First-principles data

| crystal | symmetry | case | theory | result | experiment |
|---|---|---|---|---|---|
| Cu13Ta2Nb10O36 | C2/m | - | r²SCAN | ΔE<sub>f</sub> -2.11 eV atom⁻¹ | - |
| MnCs<sub>2</sub>Se<sub>2</sub> | P4<sub>2</sub>/m, tetragonal | - | r2SCAN+rVV10 | bulk modulus K 8 GPa | - |
| ThTe2 | P-3m1 | - | r2SCAN+rVV10 | ΔE<sub>f</sub> -1.35 eV atom⁻¹ | - |
| ZnSr<sub>2</sub>AsN | P4/mmm, tetragonal | - | r²SCAN | ρ<sub>calc</sub> 5.03 g cm⁻³; energy above the convex hull of competing phases 161 meV per atom; energy of cohesion 3.38 eV atom⁻¹; electronic DOS g(E<sub>F</sub>) 0.16 per eV per atom | - |
| TaSrO<sub>2</sub>N | Cmcm, orthorhombic | - | HSE | computed minimum direct band gap 1.96 eV; computed fundamental gap including spin–orbit effects 1.94 eV | TaSrO2N (I4/mcm): optical gap = 2.1 eV (powder, diffuse reflectance onset); TaSrO2N (tetragonal perovskite, I4/mcm): band gap = 2.1 eV (powder, diffuse reflectance) |
| wollastonite (CaSiO<sub>3</sub>) | P-1, triclinic | N on the O site | the study of a defect (r2SCAN, against HSE06's band edges) | defect formation energy (DFE) with E<sub>F</sub> at the center of the band gap, under defect-favoring growth conditions 1.69 eV | - |
| cubic CeAg₂LiF₆ | Fm3̄m | - | r2SCAN+U | ΔE<sub>f</sub> -2.67 eV atom⁻¹ | - |
| WTa<sub>8</sub> | I4/mmm, tetragonal | - | r2SCAN+rVV10, Reuss's bound at 300 K | r2SCAN Reuss-averaged bulk modulus at 300 K 210.8 GPa | - |
| Bi<sub>15</sub>Ni<sub>26</sub>S<sub>16</sub> | Pm, monoclinic | - | r2SCAN+rVV10 | ΔE<sub>f</sub> -0.30 eV atom⁻¹ | - |
| MnHgAs<sub>4</sub>O<sub>12</sub> | P-31m, trigonal | - | r2SCAN+U | ΔE<sub>f</sub> -1.44 eV atom⁻¹ | - |
| monoclinic As<sub>2</sub>Se<sub>3</sub> | P2<sub>1</sub>/c, monoclinic | - | HSE | computed minimum direct band gap 2.42 eV; computed fundamental gap including spin–orbit effects 2.18 eV | band gap = 1.85 eV; As2Se3 (phase not stated): smallest direct gap = 2.0 eV (single crystal, 300 K, optical absorption) |
| Cu<sub>15</sub>O<sub>16</sub> | C2/m, monoclinic | - | r²SCAN | ΔE<sub>f</sub> -0.73 eV atom⁻¹ | - |